DFT-PBE gives zinc germanium dinitride in R-3m, #166 (-1.2% biaxial strain in the (0001) plane) a harmonic mean of the directional hole effective masses of 0.627 m₀, an E_strain of 4.319 meV/atom and a half-trace of the in-plane stress tensor (compression negative) of -5.892 GPa.
DFT-PBEsol predicts that HfNb3C4 in Pm-3m, #221 has a polycrystalline longitudinal sound velocity of 7.956 km s⁻¹, a transverse acoustic velocity v_T in polycrystalline form of 4.786 km s⁻¹ and an elastic-constant Debye temperature T_D of 702.9 K.
LAK gives rock-salt SrS in Fm-3m (+1% uniaxial strain along [001]) a harmonic mean of the directional hole effective masses of 0.608 m₀, an E_strain of 0.813 meV/atom and a σ (uniaxial, tension positive) of 1.099 GPa.
DFT-PBEsol gives Ag3Pt in Pm-3m, #221 a N(E) within ~0.4 eV of E_F of 0.306 states/eV per atom, a modulus of elasticity (Hill average) of 118.8 GPa, a Γ-point frequency of the computational cell's topmost phonon branch of 187.6 cm-1 and a mixing enthalpy (reference states: Pt and Ag, both in space group Fm-3m) of 15.89 meV/atom.
DFT-PBEsol gives aluminium antimonide (at 6 GPa) a theoretical band gap of 0.96 eV. As measured, AlSb (cubic, F-43m) at ambient pressure has a band gap of 1.62 eV (298 K).
RPBE predicts that NbMo in Pm-3m, #221 (remark: doubtful: it includes the strain energy of another functional's geometry) has a mixing enthalpy (reference states: Mo and Nb, both in space group Im-3m) of -120.1 meV/atom.
HSE06@PBE gives B3PAsSb in Imm2, #44 a theoretical band gap of 1.18 eV.
GFN1-xTB (tight binding) predicts that WSi3C4 in P3m1 has a C33 of 401.5 GPa, a C44 of 78.69 GPa, a ν_VRH of 0.281, a polycrystalline longitudinal sound velocity of 7.579 km s⁻¹, a transverse acoustic velocity v_T in polycrystalline form of 4.180 km s⁻¹ and an elastic-constant Debye temperature T_D of 607.8 K.
CHGNet 0.3.0 (machine-learned potential) predicts that alpha-diplatinum silicide (+2.25% uniaxial strain along [100]) has an atomic volume of 15.8 Å^3/atom. In the lab, unstrained Pt2Si (I4/mmm) shows a volume of 15.49 Å³/atom (diffraction).
DFT-PBEsol gives TiWRuNi in F-43m an atomic volume of 13.8 Å^3/atom.
DFT-PBEsol gives hexagonal rhenium diboride an intrinsic resistivity at 300 K of 5.8 micro-ohm cm.
GW (G0W0 from PBE) predicts that cubic dicalcium germanide has a theoretical E_g^dir of 1.188 eV.
DFT-PBE gives MgCNi3 in Pm-3m, #221 (+2% biaxial strain in the (001) plane, other dimensions held) a theoretical band gap of 0.00 eV. In the lab, unstrained MgCNi3 (Pm-3m) shows a band gap of 0 eV (a metal, no gap).
DFT (LDA) predicts that YHg2 in P6/mmm, #191 has an atomic volume of 22.2 Å^3/atom. When it is measured, the volume is 23.23 Å³/atom (diffraction).
DFT-PBEsol gives T2-MgAl2C2 (-1% uniaxial strain along [11-20]) (remark: without LO-TO splitting) a highest-frequency Γ mode without LO–TO splitting of 661 cm-1.
mBJ predicts that potassium lanthanum sulfide in R-3m, #166 has a theoretical band gap of 3.68 eV. In experiments on KLaS2 (R-3m), the optical gap is 3.82 eV (at room temperature, from the photoluminescence excitation spectrum, on a lightly Eu-doped single crystal).